Simulation summary

PBEsol gives Hf3Si3N8 [R3] a static ε_r of 19.1. optB88-vdW predicts that phase III Na2SO4 has a conduction-band effective mass of 0.53 mₑ. PBEsol gives hcp Mg (+3% biaxial strain in the (10-10) plane, other dimensions held) an average nearest-neighbour interatomic distance of 3.211 angstrom, a minimum distance from Mg to its nearest neighbors of 3.211 angstrom and a longest center-to-vertex distance in the Mg coordination polyhedron of 3.282 angstrom. PET-MAD-S 1.6+D3(BJ) (machine-learned potential) gives Ti3Pt3Ge2Si [C222] a cell volume per atom of 17.0 Å³ per atom. PET-OMAD-S (machine-learned potential) gives Sc2ZrN2S2 [P-6m2] a minimum optical phonon frequency ω_min at the Γ point (imaginary modes negative) of -90.46 cm⁻¹. PET-OMAD-S (machine-learned potential) predicts that LaZnPO [P4/nmm] (-0.5% biaxial strain in the (100) plane) has a cell volume per atom of 17.4 Å³ per atom. LDA predicts that Pb2AlNbO6 [Pmm2] (+1.5% biaxial strain in the (001) plane, other dimensions held) has a directionally averaged hole effective mass (harmonic mean) of 0.467 mₑ and a direction-averaged in-plane stress σ_ip (positive for tension) of 6.153 GPa. PBE+D3 gives ordered Cd0.5Zn0.5S [P-4m2] (-4.5% uniaxial strain along [100]) (remark: without LO-TO splitting) a highest optical phonon frequency at Γ of 318 cm⁻¹. SevenNet-0 (machine-learned potential) gives PbSi6C7 [R3m] a ΔH_f of 0.10 eV/atom. SevenNet-0 (machine-learned potential) gives ordered In0.5Ga0.5AlO3 [R32] (R32 order with 100% unlike pairs) a v_t (polycrystal) of 3.704 km/s and a Debye temperature Θ_D from the average sound velocity of 570.4 K. MACE-MPA-0+D3(BJ) (machine-learned potential) gives MgSn7O8 [I4mm] a cell volume per atom of 17.9 Å³ per atom. PBE+D3(BJ) gives ordered AgGaSe1.5Te0.5 [P3m1] a ΔH_f of -0.04 eV/atom. When Au3Fe (alloy, Fm-3m) is measured, the ordered moment is 3 μB (for Fe, SQUID magnetometry). LDA gives Au3Fe [C2/m] an electronic DOS in a window of about ±0.2 eV centered on the Fermi energy of 0.792 states/eV per atom, an average v_F of 3.518 10⁵ m/s, a spin polarization ratio near the Fermi energy of -65.43 % and a maximum local spin moment of 2.909 μ_B. LDA gives FeMgO2 [C2/m] (remark: not the ground state) a net magnetic moment μ of 0.00 μB per atom. PBE gives RuCoNi2Ge4 [Pm] (-1.5% biaxial strain in the (001) plane) a calculated energy gap of 0.00 eV. PET-OMat-S (machine-learned potential) predicts that Hf3Zr2O10 [R-3m] has a cell volume per atom of 11.0 Å³ per atom.